Calculated properties

At the r2SCAN level, a Zr substitutional on Nb in niobium digermanide (P3212, No. 153) (1 out of 9) shows a density of states within about 0.4 eV of the Fermi level of 0.317 states/eV per atom. According to GAM, the (001) face of Ca-Ni-Sn compound CaNi4Sn6 (I-42m, No. 121) (film thickness 4.7 Å) has a work function of 4.06 eV. At the HSE06 level, Y3GaSe4S2 (P1) shows a density of 4.773 g/cm³, a mean distance to the nearest neighbour of 2.551 Å, a lattice constant a of 6.644 Å, a lattice constant b of 8.726 Å, a lattice constant c of 8.809 Å and a mean distance from S to its nearest neighbour of 2.505 Å. According to PET-OMat-S (machine-learned potential), a neutral Si-site vacancy in Co9B2Si4 (I-42m, No. 121) (supercell size: 30 atoms, reference: pure elements) has a formation energy of 2.95 eV. At the PBEsol+DMFT level, a Mo substitutional on Ta in B-tantala (doped with 12.5% molybdenum) shows a largest lasting moment of a d shell in the paramagnet of 0.864 μB and a largest instantaneous moment of a d shell of 1.641 μB. At the r2SCAN level, tetragonal V2ZnO4 (remark: doubtful: the run may have ended in a false, metastable or unconverged electronic or spin state) shows a density of states within about 0.4 eV of the Fermi level of 0.448 states/eV per atom and a largest spin moment on one atom of 1.554 μB. In the lab, it shows an ordered moment of 0.65 μB (for V, 1.8 K, neutron powder diffraction). According to sX-LDA, a (110)-oriented film of Ba2AuSb (barium gold antimonide) (slab thickness of about 12 Å, surface indexed in the ordered cell) has a calculated smallest direct gap of 0.744 eV. At the v2-sregTM level, the (001) face of Pt-Ag compound Pt7Ag5 (C2/m, No. 12) (film thickness 6.9 Å) shows a work function of 5.43 eV. At the PBEsol+DMFT level, the (100) face of YCo2Ge2 (yttrium cobalt germanide) (I4/mmm, No. 139) (film thickness 3.9 Å) shows a largest lasting moment of a d shell in the paramagnet of 0.317 μB, a largest instantaneous moment of a d shell of 1.427 μB and a mass enhancement of the quasiparticles of 1.441. According to LDA, the (010) face of Au3Sb2 (gold antimonide) (Ibam, No. 72) (film thickness 5.7 Å) (remark: doubtful: it includes the strain energy of another functional's geometry) has a surface energy of 0.90 J/m². According to r2SCAN, the (110) surface of RhZn (Pm-3m) (18.9 Å film) has a work function of 4.84 eV. At the HISS level, manganese mononitride (I4/m, No. 87) shows a calculated band gap of 0.00 eV.